DFT results

Task: estimate the HSE06@PBE result for Al3Ga2InAs6 [Cm, monoclinic] ((001) biaxial strain, ε = -0.5%).
Answer: calculated lowest direct bandgap 1.399 eV

Q: What does PBE give for MnW4Lu9 [P63/mmc, hexagonal]?
A: The net spin moment is 0.00 Bohr magnetons per atom.

Q: What does PBEsol give for VNb3C2N2 [P3m1, trigonal]?
A: The DOS within ~0.2 eV of EF is 0.576 states/eV per atom.

Q: What does PBE give for AlInP2 [P3m1, trigonal] (cell parameters taken from InGaP2)?
A: The direction-averaged hole mass mh (harmonic mean) is 0.271 mₑ.

Q: What does GFN1-xTB (tight binding) give for GeSi7 [R3m, rhombohedral] (-2.25% biaxial strain in (0001), no Poisson relaxation)?
A: The direction-averaged hole mass mh (harmonic mean) is 0.291 mₑ, the total energy per atom referenced to zero strain is 15.47 meV per atom and the avg. in-plane stress (+ = tension) is -5.263 GPa.

Task: estimate the PBE result for frankdicksonite (BaF2) (remark: doubtful; without LO-TO splitting).
Answer: top zone-centre optical mode 243 cm^-1
In experiments on it, the highest zone-centre phonon is 240.9 cm⁻¹ (fluorite, single crystal, 300 K, Raman spectroscopy).

Q: What does HSE06@PBE give for NaKH2O2 [Pm, monoclinic] (cell parameters taken from RbNaH2O2)?
A: The calculated E_gap is 4.37 eV.

Task: estimate the revPBE result for SnSi3 [P-4m2, tetragonal].
Answer: atomic volume 24.3 Å³ per atom

Q: What does rev-vdW-DF2 give for O1-CoO2 [P-3m1] (remark: without LO-TO splitting)?
A: The top zone-centre optical mode is 562 cm^-1.

Task: estimate the HSE03 result for Sr3AsCl3 [Pm-3m, cubic] (cell parameters taken from Sr3PCl3).
Answer: calculated lowest direct bandgap 2.035 eV

Q: What does PBE+D3(BJ) give for CrS3 [Ama2, orthorhombic]?
A: The crystallographic density Dx is 2.683 g/cm³, the mean nearest-neighbour distance is 2.042 angstrom, the unit cell dimension a is 6.574 angstrom, the b is 9.768 angstrom, the lattice parameter c is 5.713 angstrom and the average distance from the S site to its first coordination shell is 2.084 angstrom.

Task: estimate the EAM (force field) result for L10 PtPd [P4/mmm] (-0.75% biaxial strain in the (001) plane).
Answer: lowest zone-center optical phonon frequency (negative if imaginary) 122.0 cm^-1

Task: estimate the PBE result for Ga3PAs2 [P3m1] (on the lattice of Al3PAs2).
Answer: elastic stiffness constant C13 30.73 GPa, elastic stiffness constant C33 142.0 GPa, elastic stiffness constant C44 39.30 GPa, Poisson's ratio (Hill) 0.232, vL (polycrystal) 5.149 km s⁻¹ and aggregate shear-wave velocity VS 3.042 km s⁻¹

Task: estimate the HSE06 result for CsLuTi2O6 [Amm2] (at 4.5 GPa).
Answer: calculated lowest direct bandgap 4.334 eV

Task: estimate the PBEsol result for Hf2SnPbO6 [P4/mmm, tetragonal].
Answer: bulk modulus K 177 GPa

Task: estimate the r²SCAN result for a sheet of V2Se3Te (-1.2% biaxial strain in its plane).
Answer: maximum site-projected spin moment 1.180 μ_B

Q: What does PW91 give for Y3Al2BN6 [P3m1]?
A: The calculated lowest direct bandgap is 1.992 eV.

Q: What does r²SCAN give for NaK5Te3 [P-62m, hexagonal]?
A: The enthalpy of formation is -1.04 eV/atom.

Task: estimate the HSE06@PBE result for scheelite HfGeO4 (sheared by +6.75% between the [100] and [001] axes).
Answer: calculated lowest direct bandgap 6.306 eV

Q: What does WC give for 1T-NiTe2?
A: The DOS within ~0.2 eV of EF is 0.540 states/eV per atom and the mean carrier speed at the Fermi energy is 5.932 10⁵ m/s.

Task: estimate the PET-MAD-S 1.6 (machine-learned potential) result for Al7PAs6 [R3, rhombohedral].
Answer: lowest zone-center optical phonon frequency (negative if imaginary) 104.7 cm^-1

Task: estimate the r²SCAN result for Y2ScAlO6 [P4/mmm] (on the lattice of La2ScAlO6) (remark: doubtful).
Answer: direction-averaged hole mass mh (harmonic mean) 1.090 mₑ

Q: What does PBE give for a freestanding sheet of Bi2S3?
A: The lowest zone-center optical phonon frequency (negative if imaginary) is 38.82 cm^-1.

Q: What does WC give for diamond cubic Sn?
A: The atomic volume is 35.5 Å³ per atom.
As measured, it has a volume of 34.19 Å³/atom (diffraction).